Within DFT (PBEsol), a (110)-oriented surface of Fe3Ni2 (I4/mmm, tetragonal) (film thickness 7.1 Å) (remark: doubtful: it includes the strain energy of another functional's geometry) is found to have a surface energy of 2.74 J/m^2.
Within r²SCAN+rVV10, a (10-11)-oriented surface of Co2Ni2Cu (R-3m, rhombohedral) (film thickness 8.5 Å) (remark: doubtful: it includes the strain energy of another functional's geometry) is found to have a surface energy of 2.77 J/m^2.
Within hybrid DFT (HSE06), P on a lattice site in a sheet of C (12.5% P-doped) is found to have a theoretical ε(lowest unoccupied) − ε(highest occupied) of 0.872 eV, a net magnetic moment of the simulation cell (spin only) of 1 μ_B and a maximum spin magnetic moment on a single atom of 0.154 μ_B.
Within PET-OMAD-S (machine-learned potential), CsCl-type IrGa (Pm-3m, cubic) is found to have a V/N of 13.8 Å^3/atom. Experimentally, IrGa (Pm-3m) has a volume of 13.55 Å³/atom (diffraction).
Within DFT (PBEsol), the (001) surface of Cu (Fm-3m) (19.6 Å film) is found to have a WF of 4.66 eV. When it is measured, the work function is 4.59 eV (fcc, single crystal, (001) face).
A neutral Ag-on-Li antisite in LiAg2Ga (Fm-3m, cubic) (32-site supercell, all Δμ = 0 relative to the elemental phases) was studied in PET-MAD-S 1.6 (machine-learned potential), where its ΔEf equals 1.05 eV.
Within DFT (PBE), Te substituting for S (site 2 of 5) in Cd2HgZn2S5 (Cm) (1 in 15) is found to have a lattice parameter a of 7.084 Å, a lattice constant b of 4.091 Å, a lattice constant c of 17.01 Å, a mean dopant-site bond length (CN = 4) of 2.709 Å and an atomic volume change ΔΩ/Ω0 of 2.384 %.
Within DFT (PBEsol), a (11-20)-oriented surface of 2H delafossite CuGaO2 (film thickness 4.5 Å) is found to have an ionization potential of 4.82 eV.
A (001)-oriented surface of Ir2Co3 (Immm, orthorhombic) (film thickness 19.4 Å) was studied in DFT (r2SCAN) (remark: doubtful: it includes the strain energy of another functional's geometry), where its surface energy equals 2.71 J/m^2.
LiSbSn2O6 (R3, rhombohedral) was studied in DFT (r2SCAN), where its theoretical largest spacing between adjacent energy levels near the Fermi level equals 1.715 eV and its theoretical ε(lowest unoccupied) − ε(highest occupied) equals 1.715 eV.
Within RPBE, Tl3AsSe3 (R3m, rhombohedral) is found to have a harmonic mean of the directional hole effective masses of 0.305 mₑ.
The (11-20) surface of Zn2STe (R3m) (4.0 Å film) was studied in PBE0@PBE, where its theoretical bandgap equals 4.36 eV. As measured, bulk ZnS0.5Te0.5 (alloy) has a band gap of 2.36 eV.
Within DFT (PBEsol), the (10-10) surface of ScGaN2 (R-3m) (5.4 Å film) is found to have a ⟨dNN⟩ of 1.926 Å, a film thickness (nucleus to nucleus) of 7.714 Å and a minimum distance between any two atoms of 1.837 Å.
Within PET-MAD-S 1.6 (machine-learned potential), In2Ga2AsPSb2 (Cm) is found to have a V/N of 28.0 Å^3/atom.
A (100)-oriented surface of MgScSe2I (I-4m2, tetragonal) (film thickness 4.3 Å) was studied in DFT (PBEsol), where its electron affinity (EA) equals 3.49 eV.
A neutral In interstitial in In7AlN8 (Cm) (32-atom cell, from the pure elements) was studied in DFT (r2SCAN), where its ΔEf equals 6.66 eV.
Within DFT (PBEsol), Li2PtGa (F-43m, cubic) is found to have a lattice parameter a of 6.015 Å, a theoretical density of 8.504 g/cm3, a ⟨dNN⟩ of 2.605 Å and a minimum distance between any two atoms of 2.605 Å. When Li2PtGa (F-43m) is measured, a = 6.069 Å (diffraction).
Within DFT (PBEsol), a neutral In-on-Ga antisite in InGaS2 (Pmn2_1, orthorhombic) (32-site supercell) is found to have an average nearest-neighbor outward relaxation at the defect site of 0.139 Å and a displacement d_max of the most displaced host atom of 0.189 Å.
Within GLLB-SC, a two-dimensional crystal of HfSSe (P2/m, monoclinic) (thickness of 3 layers) is found to have a harmonic mean of the directional hole effective masses of 0.232 mₑ.
A (010)-oriented surface of SrSnS3 (Pnma, orthorhombic) (film thickness 3.9 Å) was studied in PET-OMAD-S+D3(BJ) (machine-learned potential), where its surface energy equals 0.57 J/m^2.
A neutral Mg monovacancy in spinel MgIn2O4 (Fd-3m, cubic) (28-site supercell) was studied in DFT (PBEsol), where its net magnetic moment of the simulation cell (spin only) equals 2 μ_B and its maximum spin magnetic moment on a single atom equals 0.383 μ_B.
A (11-20)-oriented surface of TiCrC2 (R-3m, rhombohedral) (film thickness 4.4 Å) was studied in r²SCAN+rVV10, where its density of electronic states g(E) within roughly 0.2 eV on either side of the Fermi level equals 0.518 states/eV per atom.
A (11-20)-oriented surface of WC-type NbN (P-6m2, hexagonal) (film thickness 7.3 Å) was studied in DFT (PBE) (remark: doubtful: it includes the strain energy of another functional's geometry), where its surface energy equals 2.96 J/m^2.
Ag2NiSn (P4/nmm) was studied in PET-OMat-S (machine-learned potential), where its bulk modulus K equals 90 GPa.
Within DFT (PBEsol), Rb on the K site in KBi2 (I4_1/amd, tetragonal) ((001)-oriented, in-plane biaxial strain of +3.6%, 1 of 8 sites doped) is found to have a lattice parameter a of 6.922 Å, a lattice constant c of 9.115 Å, a mean dopant-site bond length (CN = 16) of 4.025 Å and an atomic volume change ΔΩ/Ω0 of 0.299 %.
Within GLLB-SC, a two-dimensional crystal of 3R-MoSe2 (thickness of 2 layers) is found to have a theoretical bandgap of 1.68 eV. When MoSe2 (R3m) is measured, the optical gap is 1.54 eV (nanostructure, 1 layer, photoluminescence).
TaNb3C4 (Pm-3m, cubic) was studied in DFT (PBE) (remark: doubtful), where its density of electronic states g(E) within roughly 0.4 eV on either side of the Fermi level equals 0.353 states/eV per atom.
A neutral Si monovacancy (site 9 of 11) in GeSi11 (Cm, monoclinic) (36-site supercell) was studied in MS2 (remark: doubtful), where its net magnetic moment of the simulation cell (spin only) equals 0.222 μ_B and its maximum spin magnetic moment on a single atom equals 0.138 μ_B.
A two-dimensional crystal of Hf2ZrS3Se3 (Cm, monoclinic) (1L nanosheet) was studied in HSE06@PBE, where its electron affinity (EA) equals 4.65 eV.
A neutral S-on-Pt antisite (site 3 of 3) in SnPt3S4Se4 (P2/m, monoclinic) (24-site supercell, all Δμ = 0 relative to the elemental phases) was studied in DFT (r2SCAN) (remark: doubtful: it includes the strain energy of another functional's geometry), where its ΔEf equals 3.21 eV.
Within DFT (LDA), a two-dimensional crystal of ZrPtSe4 (P2/m, monoclinic) (thickness of 2 layers) (remark: doubtful: the cells may differ in a second way, such as a distortion that only some of them made, so their differences needn't come from the stated change) is found to have an electron affinity (EA) of 5.16 eV.
Within DFT (r2SCAN), the (11-20) surface of Ga2NAs (P3m1) (7.1 Å film) is found to have an electron affinity (EA) of 4.30 eV.